## ordered Cd<sub>0.2</sub>Mg<sub>0.8</sub>O in I-4m2, tetragonal
mBJ results
computed maximum gap around the Fermi energy: 3.558 eV
computed energy gap between occupied and unoccupied states: 3.558 eV

## Sr<sub>2</sub>NBr (strontium nitride bromide) in R-3m, rhombohedral
r2SCAN+rVV10 results
computed maximum gap around the Fermi energy: 2.232 eV
computed energy gap between occupied and unoccupied states: 2.232 eV

## ordered Sb<sub>2</sub>S<sub>1.5</sub>Se<sub>1.5</sub> in Pm, monoclinic
r2SCAN+D4 results
computed maximum gap around the Fermi energy: 1.050 eV
computed energy gap between occupied and unoccupied states: 1.050 eV
expt.: Sb2S1.5Se1.5 (alloy, Pnma): band gap 1.33 eV (nanostructure, optical absorption)

## SiSSe in P3m1, trigonal, Ga-on-Si substitution (Ga<sub>Si</sub>), on 1 of 9 sublattice sites
PBEsol+D3(BJ) results
remark: doubtful: the moment doesn't fit the electron count, so bands are partly filled on this k-mesh
computed maximum gap around the Fermi energy: 0.388 eV
computed energy gap between occupied and unoccupied states: 0.000 eV

## ordered In<sub>2</sub>Te<sub>2.5</sub>S<sub>0.5</sub> in Cm, monoclinic
DFT (PBE) results
computed maximum gap around the Fermi energy: 0.499 eV
computed energy gap between occupied and unoccupied states: 0.499 eV

## MgZnO2 in R-3m, Ga substituting for Zn, 1 in 8
r2SCAN meta-GGA results
computed maximum gap around the Fermi energy: 2.619 eV
computed energy gap between occupied and unoccupied states: 0.000 eV
expt.: Mg0.5Zn0.5O (alloy): band gap 4.5 eV (film)

## AlGa<sub>3</sub>In<sub>4</sub>N<sub>8</sub> in Cm, monoclinic
PBEsol0 results
computed maximum gap around the Fermi energy: 2.352 eV
computed energy gap between occupied and unoccupied states: 2.352 eV

## ordered Si<sub>0.5</sub>Ge<sub>0.5</sub> in Pmma, orthorhombic, Bi-on-Ge substitution (Bi<sub>Ge</sub>) (next to 2 Ge and 2 Si), on 1 of 16 sublattice sites
DFT (PBE) results
computed maximum gap around the Fermi energy: 0.267 eV
computed energy gap between occupied and unoccupied states: 0.000 eV
expt.: Si0.5Ge0.5 (alloy, amorphous): optical gap 1.43 eV (film, hydrogenated a-Si,Ge:H, about 50 at.% Ge, magnetron sputtered, Tauc plot)

## ordered Ge<sub>0.25</sub>Si<sub>0.75</sub> in C2/m, monoclinic
BLYP results
computed maximum gap around the Fermi energy: 0.738 eV
computed energy gap between occupied and unoccupied states: 0.738 eV

## AlIn<sub>3</sub>PAs<sub>3</sub> in R3m, rhombohedral
DFT (PBE) results
computed maximum gap around the Fermi energy: 0.645 eV
computed energy gap between occupied and unoccupied states: 0.645 eV

## Zn<sub>2</sub>MgO<sub>3</sub> in P3m1, trigonal
HSE06 hybrid DFT results
computed maximum gap around the Fermi energy: 2.984 eV
computed energy gap between occupied and unoccupied states: 2.984 eV
expt.: Zn2MgO3 (alloy, P63mc): band gap 3.99 eV (film, optical transmission)

## Cs<sub>2</sub>S<sub>3</sub> (dicesium trisulfide) in Cc, monoclinic, Se-on-S substitution (Se<sub>S</sub>) (4-fold site), on 1 of 18 sublattice sites
HSE06@PBE results
computed maximum gap around the Fermi energy: 2.307 eV
computed energy gap between occupied and unoccupied states: 2.307 eV

## ordered ZnS<sub>0.5</sub>Se<sub>0.5</sub> in R3m, rhombohedral, P-on-Se substitution (P<sub>Se</sub>), on 1 of 7 sublattice sites
DFT (PBE) results
computed maximum gap around the Fermi energy: 1.307 eV
computed energy gap between occupied and unoccupied states: 0.000 eV

## C, P substituting for C in a sheet, 1 in 32
PW91 results
computed maximum gap around the Fermi energy: 0.380 eV
computed energy gap between occupied and unoccupied states: 0.162 eV

## cubic hafnium(IV) nitride
WC results
computed maximum gap around the Fermi energy: 0.985 eV
computed energy gap between occupied and unoccupied states: 0.985 eV
expt.: band gap 1.8 eV (at an unstated temperature, by x-ray absorption and emission)

## Ga4Se3S in P3m1, Br substituting for Se (site 2 of 3), 1 in 12
PBE+D3(BJ) results
remark: doubtful: the moment doesn't fit the electron count, so bands are partly filled on this k-mesh
computed maximum gap around the Fermi energy: 0.441 eV
computed energy gap between occupied and unoccupied states: 0.000 eV

## Ga<sub>3</sub>InSe<sub>3</sub>S in P3m1, trigonal
HSE06 hybrid DFT results
computed maximum gap around the Fermi energy: 1.635 eV
computed energy gap between occupied and unoccupied states: 1.635 eV

## alpha-tungstic oxide in P4/ncc, tetragonal, Mo-on-W substitution (Mo<sub>W</sub>), on 1 of 8 sublattice sites
PBE0@PBE results
remark: doubtful: the cells may differ in a second way, such as a distortion that only some of them made, so their differences needn't come from the stated change
computed maximum gap around the Fermi energy: 3.607 eV
computed energy gap between occupied and unoccupied states: 3.607 eV
expt.: undoped WO3 (phase not stated): band gap 2.6 eV (direct)

## ordered Ga<sub>1.5</sub>Al<sub>0.5</sub>O<sub>3</sub> in R3, rhombohedral, In-on-Al substitution (In<sub>Al</sub>), on 1 of 4 sublattice sites
DFT (PBEsol) results
computed maximum gap around the Fermi energy: 2.894 eV
computed energy gap between occupied and unoccupied states: 2.894 eV
expt.: Ga1.5Al0.5O3 (alloy, monoclinic beta, C2/m): band gap 5.15 eV (film, XPS energy loss onset)

## Bi2InSbTe6, neutral Te vacancy (next to 2 Bi and 1 In) in a sheet, 20-atom cell
HSE06@PBE results
computed maximum gap around the Fermi energy: 0.601 eV
computed energy gap between occupied and unoccupied states: 0.601 eV

## LiCNS in P6<sub>3</sub>mc, hexagonal
HSE06 hybrid DFT results
computed maximum gap around the Fermi energy: 5.457 eV
computed energy gap between occupied and unoccupied states: 5.457 eV

## wurtzite LiF in P63mc, Cl substituting for F, 1 in 18
DFT (PBEsol) results
computed maximum gap around the Fermi energy: 6.541 eV
computed energy gap between occupied and unoccupied states: 6.541 eV
expt.: undoped LiF (rock salt, Fm-3m): band gap 13.7 eV (mostly low-temperature values)

## Sr<sub>2</sub>NCl (strontium nitride chloride) in R-3m, rhombohedral, neutral Sr vacancy (V<sub>Sr</sub>), 28-atom supercell at +1% (0001) epitaxial strain
HSE06@PBE results
computed maximum gap around the Fermi energy: 1.984 eV
computed energy gap between occupied and unoccupied states: 0.842 eV
net μ<sub>spin</sub> per cell: 2 μ_B
maximum site-projected spin moment: 0.185 μ_B

## Nb<sub>2</sub>Li<sub>16</sub>N<sub>8</sub>O in R-3, rhombohedral, neutral N vacancy (V<sub>N</sub>) (site 1 of 2), 27-site supercell
HSE06 hybrid DFT results
computed maximum gap around the Fermi energy: 1.741 eV
computed energy gap between occupied and unoccupied states: 0.000 eV
net μ<sub>spin</sub> per cell: 1 μ_B
maximum site-projected spin moment: 0.377 μ_B